Simulation summary

hcp palladium (P6_3/mmc) by PBE -> V/N 15.4 A^3/atom [measured: Pd (Fm-3m): volume = 14.75 Å³/atom (diffraction)]
GeSn3Si2N8 (C2), biaxial ε∥ = -0.75%, (001) plane by PBEsol -> V/N 12.2 A^3/atom